Calculations on Cd₂ZnSe₂S (Imm2) (temperature: 300) with HSE06 yield a lattice thermal conductivity along the c axis at 300 K (BTE, HSE06) of 7.75 W/m·K.
With r²SCAN with spin-orbit coupling, we obtain for HgSnAs2 (I-42d) an E_inv (r2SCAN, negative for inverted bands) of -1.01 eV.
With the bands' velocities (r²SCAN, with PBEsol's spin-orbit correction), we obtain for Ta4Nb4Re (I4/mmm) a plasma frequency (r2SCAN, with any SOC correction) of 5.51 eV.
With r2SCAN, we obtain for kesterite Ag2ZnGeS4 (I-4) a maximum longitudinal piezoelectric stress coefficient of 0.33 C/m², a maximum longitudinal piezoelectric strain coefficient of 7.4 pC/N, a highest longitudinal piezoelectric g constant of 86.2 mV m/N, a largest shear piezoelectric strain constant of 16.7 pC/N, a hydrostatic piezoelectric coefficient dh of 0.0 pC/N and a highest piezoelectric coupling k² for thickness-longitudinal vibration of 1.3 %.
Calculations on CuScS₂ (P3m1) with DD-r²SCANH with spin-orbit coupling yield an Eg^dir − Eg (DD-r2SCANH) of 0.70 eV.
With r2SCAN, we obtain for Y₃AsSe₂ (Immm) a density of 5.72 g/cm^3, an energy above the lowest-energy combination of other phases of -1 meV atom⁻¹, an energy of cohesion of 5.39 eV atom⁻¹ and a DOS at the Fermi level of 0.39 per eV per atom.
With r2SCAN, we obtain for Bi4O7 (P-1) a K0 of 79 GPa. As measured, it has a bulk modulus of 101 GPa (synchrotron powder XRD in a diamond anvil cell).
With r²SCAN+rVV10, we obtain for RbDy₂Cl₇ (Pnma) (remark: 4f levels left out) a theoretical bandgap energy of 4.9 eV.